Simulation summary

Nb2CN (P4/mmm) by rSCAN (remark: doubtful: it includes the strain energy of another functional's geometry) => energy of mixing from NbC and NbN in the Fm-3m structure -9.217 meV/atom
La3Sc (P6_3/mmc), (0001) surface plane, 14.2 Å film by DFT (PBE) (remark: doubtful: it includes the strain energy of another functional's geometry) => surface energy 0.79 J/m2
purple plague (Al2Au) (Fm-3m), Pd substituting for Au, 1 in 8 by DFT (PBEsol) => density of states within about 0.4 eV of the Fermi level 0.312 states/eV per atom
KCl by HSE06@PBE => calculated widest gap near the Fermi level 6.591 eV, calculated gap between filled and empty levels 6.591 eV; vs measured: band gap 8.5 eV (rock-salt, approximate)
α-Ga2O3 (R-3c), (0001) surface, 6.7 Å film by HSE06@PBE => electron affinity 3.46 eV; vs measured: Ga2O3 (C2/m): electron affinity 4 eV (approximate)
Li2CrF6 (P4_2/mnm), (100) surface plane, 6.9 Å film by DFT (PBEsol) => surface energy 0.89 J/m2
GeSn2S3Se3 (Cm), freestanding sheet, 1 layer by rev-vdW-DF2 (remark: doubtful) => ionization energy 6.05 eV
FeB-type TiB, Nb_Ti center, 1 in 16 by DFT (PBEsol) => density of states within about 0.4 eV of the Fermi level 0.510 states/eV per atom
HfTiO4 (P2_1), (001) surface plane, 15.1 Å film by DFT (PBEsol) => calculated smallest direct gap 2.584 eV
hexagonal diamond Si (P6_3/mmc), (10-10) surface plane, 6.6 Å film, hydrogen-capped by revTPSS (remark: doubtful: it includes the strain energy of another functional's geometry) => surface energy relative to the bulk and H2 molecules 0.103 J/m²
CuPt-type InAlP2, (11-20) surface plane, 8.0 Å film by r²SCAN+D3(BJ) => calculated band gap 1.73 eV; vs measured: In0.5Al0.5P (zincblende random alloy, F-43m): smallest direct gap 2.6 eV (film, low-temperature optical absorption)
AlGa3Se2S2, freestanding sheet by DFT (PBE) (remark: doubtful) => electron affinity 3.68 eV